Q: What does r2SCAN meta-GGA give for wurtzite-derived cadmium germanium nitride?
A: The average volume per atom is 13.2 Å^3/atom.

Task: estimate the HSE06 hybrid DFT result for Se1 Sr3 Te2 (space group Immm, orthorhombic).
Answer: average volume per atom 35.3 Å^3/atom

Task: estimate the DFT (PBEsol) result for the cesium tin selenide CsSnSe₃ (space group P1̄, triclinic).
Answer: average volume per atom 34.8 Å^3/atom

Q: What does DFT (PBEsol) give for the tin lead silicide Sn₃PbSi₂ (space group I4̄m2, tetragonal) (remark: doubtful: it relaxed to a cell whose proportions differ from the given one's by over 8%)?
A: The average volume per atom is 30.3 Å^3/atom.

Q: What does EAM (force field) give for FePd₈CuNi intermetallic (space group Cm, monoclinic)?
A: The average volume per atom is 14.0 Å^3/atom.

Q: What does r2SCAN+D3(BJ) give for cesium lead bromide (CsPbBr₃) (space group Cmcm, orthorhombic)?
A: The average volume per atom is 37.6 Å^3/atom.
Measurements on CsPbBr3 (Pnma) find a volume of 39.83 Å³/atom (diffraction).

Task: estimate the SevenNet-0 (machine-learned potential) result for Ag₃Au₅Al₆ intermetallic (space group Amm2, orthorhombic).
Answer: average volume per atom 17.0 Å^3/atom

Q: What does DFT (PBEsol) give for Y₃Sc₇ intermetallic (space group C2/m, monoclinic)?
A: The average volume per atom is 25.7 Å^3/atom.

Task: estimate the DFT (PBEsol) result for Ag1 Br2 Cl2 Li1 Tl2 (space group Pmm2, orthorhombic).
Answer: average volume per atom 27.0 Å^3/atom

Q: What does DFT (PBEsol) give for LaScTiRuO6 (space group R3)?
A: The average volume per atom is 12.0 Å^3/atom.

Task: estimate the PET-OMAD-S (machine-learned potential) result for Ba2SrSnTe4 (space group Amm2).
Answer: average volume per atom 38.4 Å^3/atom

Task: estimate the vdW-DF3-opt2 result for O1 S1 Si1 (space group I2₁2₁2₁, orthorhombic).
Answer: average volume per atom 18.1 Å^3/atom